First-principles data

## Bi$_{3}$Li$_{2}$NaS$_{6}$ (C2/m, monoclinic), (010) in-plane biaxial strain of +1.5%
HSE06 results
calculated lowest direct bandgap: 2.142 eV

## HgPbSe$_{2}$, two-dimensional (2D) nanosheet, biaxial in-plane strain ε = -0.75%
HSE03 results
calculated band-gap energy: 0.9 eV

## NaHZr2O5 (Cm)
SevenNet-0 (machine-learned potential) results
volume: 13 A^3/atom

## InTi (Pm$\bar{3}$m, cubic)
vdW-DF-cx results
mean Fermi speed: 2.314 10⁵ m/s

## Ag$_{3}$Cu$_{2}$NiSn$_{2}$ (Pmm2, orthorhombic)
LDA results
remark: doubtful: it includes the strain energy of another functional's geometry
E$_{form}$: 0.0 eV atom⁻¹

## ordered SiS$_{0.5}$Se$_{1.5}$ (C2, monoclinic), fixed Ge$_{2}$SSe$_{3}$ cell
PBEsol results
average nearest-neighbour interatomic distance: 2.244 Å
average distance from the Si site to its 4 nearest neighbors: 2.268 Å

## cubic O$_{3}$SrZr
PBE results
volume: 15 A^3/atom
expt.: O3SrZr (Pnma): volume 13.79 Å³/atom (diffraction)

## SnTe (P6$_{3}$/mmc, hexagonal)
rev-vdW-DF2 results
theoretical density: 5.064 g cm⁻³
average nearest-neighbour interatomic distance: 3.106 Å
length of lattice vector a: 5.380 Å
lattice constant c: 6.445 Å
closest interatomic contact involving tin: 3.106 Å
expt.: SnTe (Fm-3m): density 6.5 g/cm³

## OPb (Pmn2$_{1}$, orthorhombic), (010) in-plane biaxial strain of -1.6%
LDA results
remark: doubtful
strain energy E$_{s}$: 4.914 meV atom⁻¹
mean in-plane stress (negative in compression): -2.812 GPa

## NbMo2S4TeSe, sheet
PBEsol results
average nearest-neighbour interatomic distance: 2.452 Å
vertical height h between the lowest and highest atoms: 3.826 Å
length of lattice vector a: 3.186 Å
b: 16.95 Å
average distance from the Nb site to its 4 nearest neighbors: 2.425 Å

## BiO$_{3}$Ru (R3c, rhombohedral)
WC results
E$_{form}$: -1.1 eV atom⁻¹

## CN$_{4}$Nb$_{5}$ (P$\bar{6}$m2, hexagonal), pressurized to 12 GPa
PBEsol results
volume: 10 A^3/atom

## CsCl-type MoTa
PBEsol results
remark: doubtful
mean Fermi speed: 8.017 10⁵ m/s

## AlGa$_{6}$InP$_{8}$ (Pm, monoclinic)
PBE+D3(BJ) results
orientationally averaged effective hole mass (harmonic average): 0.218 m_e

## ScAl3N4 (P3m1)
HSE06 results
calculated band-gap energy: 4.3 eV

## Al$_{5}$TaTi$_{2}$ (Pmm2, orthorhombic)
revTPSS results
remark: doubtful: it includes the strain energy of another functional's geometry
E$_{form}$: -0.4 eV atom⁻¹